Simulation summary

Hf₃Ti₂W intermetallic (space group Cmmm) by HSE06 → calculated E_gap 0.00 eV
platinum cobalt oxide PtCoO₂ (space group R3̄m) by HSE06 → calculated E_gap 0.00 eV; vs lab value: band gap = 0 eV (delafossite 3R, metallic, no gap)
scandium copper selenide Sc₅CuSe₈ (space group F4̄3m) by HSE06 → calculated E_gap 1.93 eV
Al₂InAs₂Sb (space group I4̄m2) by HSE06 → calculated E_gap 1.38 eV